DFT results

Formula & Symmetry & System & lab value & Method & Remark & Average volume per atom [Å3/atom] \\
\hline
orthorhombic Sb$_{2}$Se$_{3}$ & - & uniaxially strained by -1% along [001] & unstrained Sb2Se3 (Pnma): volume = 27.09 Å³/atom (diffraction) & HSE06+D3 & - & 27.5 \\
MnP-type NiSi & Pnma & +0.75% uniaxial strain along [010] & unstrained NiSi (Pnma): volume = 12.10 Å³/atom (diffraction) & SOGGA & - & 11.7 \\
Bi1 Na1 Te2 Zr2 & R$\bar{3}$m, No. 166 & at p = 1.5 GPa & - & PET-OMAD-S (machine-learned potential) & doubtful: it relaxed to a cell whose proportions differ from the given one's by over 8% & 26.2 \\
Ta2W3Ru2 & R-3m & - & - & DFT (r2SCAN) & - & 15.8 \\
Br1 Co1 O6 Sr1 & P312, No. 149 & - & - & DFT (PBEsol) & - & 12.4 \\
tetragonal MgH$_{2}$ & - & at p = 4.5 GPa & MgH2 (P42/mnm) at ambient pressure: volume = 10.27 Å³/atom (diffraction) & DFT (r2SCAN) & - & 9.2 \\
BaHfSb2O8 & C2/m & - & - & SevenNet-0+D3(BJ) (machine-learned potential) & - & 17.0 \\
Al1 Mg2 Pd2 & Immm, No. 71 & uniaxially strained by +1% along [001] & - & DFT (r2SCAN) & - & 17.4 \\
Ag1 Al3 Ga2 Mg3 & P$\bar{6}$2m, No. 189 & - & - & rev-vdW-DF2 & - & 18.5 \\
Al1 Ga1 Ni1 Ru1 & Pmmm, No. 47 & - & - & hybrid DFT (HSE06) & - & 12.6 \\
Cd2Ge2P3Sb & C2 & - & - & PET-OMat-S (machine-learned potential) & - & 25.3 \\
ordered GaP$_{0.5}$Sb$_{0.5}$ & C2/m, No. 12 & - & - & PET-OMAD-S (machine-learned potential) & doubtful & 19.8 \\
C5 Sn4 & I4/m, No. 87 & - & - & hybrid DFT (HSE06) & - & 14.3 \\
Al2 Au1 Ti3 & P4/mmm, No. 123 & - & - & EAM (force field) & - & 17.7 \\
Ag10InSn & C2/m & - & - & vdW-DF3-opt2 & - & 17.9 \\
Mo1 Ru3 & I4/mmm, No. 139 & - & - & r2SCAN+SOC & - & 14.0 \\
Ag2 Br6 Pb1 Sn1 & Cm, No. 8 & - & - & SevenNet-0 (machine-learned potential) & - & 38.4 \\
Al1 As1 S1 Zn1 & R3m, No. 160 & (0001)-plane biaxial strain: -1.2% & - & DFT (PBEsol) & - & 20.7 \\
Al2 Ta1 & P4/nmm, No. 129 & - & - & PET-OMAD-S (machine-learned potential) & - & 17.3 \\
hexagonal WO3 & P6/mmm & - & volume = 14.99 Å³/atom (diffraction) & SOGGA & - & 15.0 \\
Ir4 La1 Y1 & F$\bar{4}$3m, No. 216 & - & - & SevenNet-0 (machine-learned potential) & - & 18.9 \\
ordered CdS$_{0.25}$Se$_{0.5}$Te$_{0.25}$ & P$\bar{4}$m2, No. 115 & - & - & DFT (PBEsol) & - & 28.5 \\
Si2 Ta1 & Fddd, No. 70 & - & Si2 Ta1 (P6422): volume = 14.47 Å³/atom (diffraction) & DFT (r2SCAN) & - & 14.6 \\
Ti4 Zn1 & I4/mmm, No. 139 & - & - & MACE-MPA-0 (machine-learned potential) & - & 16.7 \\
F6 Sr1 V1 & R$\bar{3}$m, No. 166 & (11$\bar{2}$0)-plane biaxial strain: +2% & - & DFT (PBEsol) & - & 12.8 \\
In1 Si1 Te3 & R$\bar{3}$, No. 148 & - & - & HSE06+D3(BJ) & - & 28.9 \\
AuBiOTe & Cmme & - & - & vdW-DF3-opt1 & - & 21.6 \\
LaScGa2 & Fm-3m & - & - & DFT (LDA) & - & 21.5 \\
Bi2 Se6 Sr3 & R$\bar{3}$m, No. 166 & uniaxially strained by -0.5% along [1$\bar{1}$00] & - & r2SCAN+D3(BJ)-ATM & - & 29.8 \\
zinc-blende SiGe & F-43m & -1% biaxial strain in the (110) plane & - & SevenNet-0 (machine-learned potential) & - & 21.7 \\
CaAl2O4 & P21/m & +0.8% biaxial strain in the (001) plane & unstrained CaAl2O4 (P21/c): volume = 12.73 Å³/atom (diffraction) & SevenNet-0 (machine-learned potential) & - & 10.8 \\
Ba1 Cu1 Pd1 Si1 & R3m, No. 160 & - & - & r2SCAN+SOC & - & 22.1 \\